First-principles data

r2SCAN meta-GGA predicts that orthorhombic ordered Zr0.5Ti0.5Pd (Pmmn, no. 59) has an E_f of -0.57 eV/atom.
r2SCAN meta-GGA predicts that the (311) surface plane of cubic Os2ZrSc (Fm-3m, no. 225) (another cut) has a surface energy of 2.58 J/m^2.
VASP (PBE, initial state) gives the NH-bridged dimer H3CO–Si(NH)–NH–Si–OCH3 subjected to −1% strain an O 1s CLS of 0.25 eV and a Si 2p binding energy shift of the right atom of 0.80 eV.
r2SCAN meta-GGA gives Ba2AgGe (Amm2) an E_f of -0.44 eV/atom.
rev-vdW-DF2 gives the (001) surface of SrIF (P4/nmm) an ionization energy of 6.85 eV.
r2SCAN meta-GGA gives the (011) surface of TiW3 (Immm) a surface energy of 3.33 J/m^2.
Measurements on Rh2S3 (Pbcn) find a formation enthalpy of -262.8 kJ/mol, or -0.5447 eV/atom (298 K). r2SCAN meta-GGA gives rhombohedral Rh2S3 (R-3c, no. 167) an E_f of -0.63 eV/atom.
HSE06 hybrid DFT predicts that trigonal LaCsSeS (P3m1, no. 156) has a computed bandgap of 3.17 eV.
VASP (PBEsol with hybrid band edges) gives 10^18.35 cm⁻³ Al-doped 4H-SiC from growth at 1200 °C and anion share 0.9 a log10 p (cm^-3) of 16.13, an acceptor energy level of 0.354 eV, a compensating charge density (log10 of the value in cm⁻³) of 14.51 and a supersaturation expressed as a chemical potential difference of -0.0629 eV.
In the lab, MoMgO4 (C2/m) shows a volume of 13.23 Å³/atom (293 K, diffraction). r2SCAN meta-GGA predicts that beta-MoMgO4 (C2/m, no. 12) has a volume of 13.4 Å^3/atom.
r²SCAN+rVV10 gives orthorhombic CoTh2Si3 (Imm2, no. 44) a mass density of 8.59 g cm⁻³, a formation energy with respect to competing phases of 41 meV per atom, a cohesive energy of the solid of 6.14 eV/atom and a DOS(EF) of 0.58 per eV per atom.
r2SCAN meta-GGA predicts that the point defect H(i) in rhombohedral Ni9Ca2Sr (R-3m, no. 166) has a binding energy Eb of one inserted H atom of 0.45 eV, a relaxation volume Ω_rel of an interstitial hydrogen atom of 3.5 Å3 and a change in the cell's net magnetic moment due to a single hydrogen interstitial of -0.33 μB.
GGA-PBE predicts that tetragonal ZrSrSb (I4/mmm, no. 139) has a magnetic moment of 0.00 μ_B/atom.
r2SCAN meta-GGA predicts that Ga in Si(001) under +3.35% strain exposed to Sb at Δμ_Sb = −0.39 eV has a γ of 0.669 J/m^2, a chemical potential Δμ at clearing of -1.14 eV, a distance in Δμ to the closest phase boundary of 0.69 eV and a segregation energy (E_segr) of -0.518 eV.
r2SCAN meta-GGA predicts that KAlPH (P3m1) has a magnetic moment of 0.00 μ_B/atom.
RPBE predicts that the (001) surface plane of monoclinic BiPt4P6 (C2/c, no. 15) has an E_ads(C) from RPBE of 3.19 eV, an E_ads of CH3 (RPBE) of -0.21 eV and a ΔE_C* − ΔE_CH3* from RPBE of 3.40 eV.
r²SCAN+rVV10 gives CuSbI (R-3m) a mass density of 5.84 g cm⁻³, a formation energy with respect to competing phases of 71 meV per atom and a cohesive energy of the solid of 2.89 eV/atom.
r2SCAN meta-GGA gives monoclinic Li5O3H (P21, no. 4) a magnetic moment of 0.00 μ_B/atom.
r2SCAN meta-GGA gives the (211) surface plane of cubic Al2BeO4 (Fd-3m, no. 227) an ionization energy of 6.29 eV.
r²SCAN+rVV10 gives orthorhombic InMgBr3 (Pnma, no. 62) a mass density of 4.47 g cm⁻³, a formation energy with respect to competing phases of 4 meV per atom and a cohesive energy of the solid of 3.10 eV/atom.
r²SCAN+rVV10 gives CsNi2P2 (I4/mmm) an E_f of -0.58 eV/atom.
HSE06 hybrid DFT predicts that PbICl (P4/nmm) has a computed bandgap of 3.48 eV.
r²SCAN+rVV10 predicts that the (011) surface plane of monoclinic SnCl4 (P21/c, no. 14) has a surface energy of 0.21 J/m^2.
HSE06 hybrid DFT gives tetragonal InBa2O3Cl (P4/nmm, no. 129) a computed bandgap of 3.48 eV.